Calculated properties

PBE+D3(BJ)-ATM run on ordered Mg0.5Zn0.5O in P-4m2, external pressure of 10 GPa finished: calculated lowest direct band-gap energy E_dir = 2.182 eV [expt.: Mg0.5Zn0.5O (alloy, P63mc): band gap = 4.5 eV (film)]